Calculated properties

| compound | symmetry | system | functional | remark | result | measured |
|---|---|---|---|---|---|---|
| bismuth monosulfide | Fm-3m | - | MS2 | - | D(E) averaged from about 0.2 eV below to about 0.2 eV above E<sub>F</sub> 0.740 states/eV per atom; ⟨v<sub>F</sub>⟩ 8.141 10⁵ m/s | - |
| ZrW<sub>2</sub>MoN<sub>4</sub> | P2/m | +0.8% uniaxial strain parallel to [100] | GGA-PBEsol | doubtful: the k-mesh, or the interpolation on it, may be too coarse | D(E) averaged from about 0.2 eV below to about 0.2 eV above E<sub>F</sub> 0.416 states/eV per atom | - |
| SrZrB<sub>4</sub>C<sub>4</sub> | P4/m | - | r²SCAN | - | D(E) averaged from about 0.2 eV below to about 0.2 eV above E<sub>F</sub> 0.091 states/eV per atom | - |
| GaAlAs<sub>2</sub> | P-3m1 | - | optB88-vdW | - | D(E) averaged from about 0.2 eV below to about 0.2 eV above E<sub>F</sub> 0.441 states/eV per atom; ⟨v<sub>F</sub>⟩ 6.693 10⁵ m/s | - |
| SrNi<sub>2</sub>Ge<sub>2</sub> | I4/mmm | - | AM05 | - | D(E) averaged from about 0.2 eV below to about 0.2 eV above E<sub>F</sub> 0.648 states/eV per atom | - |
| Sr<sub>2</sub>MgReO<sub>6</sub> | Fm-3m | - | r²SCAN | - | D(E) averaged from about 0.2 eV below to about 0.2 eV above E<sub>F</sub> 0.323 states/eV per atom; DOS spin polarization near E<sub>F</sub> 99.42 %; maximum site-projected spin moment 0.467 μB | - |
| TaPtNi<sub>2</sub>Si<sub>4</sub> | Pm | - | GGA-PBE | - | D(E) averaged from about 0.2 eV below to about 0.2 eV above E<sub>F</sub> 0.297 states/eV per atom | - |
| SrRu2As2 | I4/mmm | - | GGA-PBE | - | D(E) averaged from about 0.2 eV below to about 0.2 eV above E<sub>F</sub> 0.363 states/eV per atom; ħω_p (directional average) 3.259 eV; basal-plane Drude plasma energy ħω_p 3.227 eV; c-axis Drude plasma frequency 3.323 eV; ρ<sub>0λ</sub> averaged over transport directions 23.55 10⁻¹⁶ Ω m²; ρλ figure of merit for basal-plane transport 24.42 10⁻¹⁶ Ω m² | - |
| Au<sub>2</sub>Sn | P6<sub>3</sub>/mmc | - | GGA-PBE | - | D(E) averaged from about 0.2 eV below to about 0.2 eV above E<sub>F</sub> 0.323 states/eV per atom | - |
| CoNiCu<sub>2</sub> | P3m1 | (0001) biaxial strain, ε = -2% | DFT-LDA | - | D(E) averaged from about 0.2 eV below to about 0.2 eV above E<sub>F</sub> 0.905 states/eV per atom; ⟨v<sub>F</sub>⟩ 3.225 10⁵ m/s; DOS spin polarization near E<sub>F</sub> -63.14 %; maximum site-projected spin moment 1.665 μB | - |
| LiCu<sub>2</sub> | P-3m1 | - | revPBE | - | D(E) averaged from about 0.2 eV below to about 0.2 eV above E<sub>F</sub> 0.302 states/eV per atom; ⟨v<sub>F</sub>⟩ 9.271 10⁵ m/s | - |
| silicon carbide | Pmm2 | (010) biaxial strain, ε = +1.2% | GGA-PBE | - | D(E) averaged from about 0.2 eV below to about 0.2 eV above E<sub>F</sub> 0.146 states/eV per atom; avg. in-plane stress (+ = tension) 4.443 GPa | - |
| MnAu2 | I4/mmm | at 10 GPa | GGA-PBEsol | - | D(E) averaged from about 0.2 eV below to about 0.2 eV above E<sub>F</sub> 0.305 states/eV per atom; ⟨v<sub>F</sub>⟩ 8.130 10⁵ m/s; DOS spin polarization near E<sub>F</sub> 0.88 %; maximum site-projected spin moment 3.798 μB | MnAu2 (I4/mmm) at ambient pressure: ordered moment 3.5 μB (for Mn) |
| CoRuNi<sub>2</sub>Ge<sub>4</sub> | Pm | under uniaxial strain of +2.4% in the [010] direction, other dimensions fixed | GGA-PBE | - | D(E) averaged from about 0.2 eV below to about 0.2 eV above E<sub>F</sub> 0.392 states/eV per atom | - |
| tetragonal NiTlSb2 | P-4m2, tetragonal | - | revPBE | - | D(E) averaged from about 0.2 eV below to about 0.2 eV above E<sub>F</sub> 0.424 states/eV per atom; ⟨v<sub>F</sub>⟩ 4.389 10⁵ m/s | - |
| Na<sub>4</sub>BaCS | P-6m2 | - | r²SCAN | - | D(E) averaged from about 0.2 eV below to about 0.2 eV above E<sub>F</sub> 0.271 states/eV per atom | - |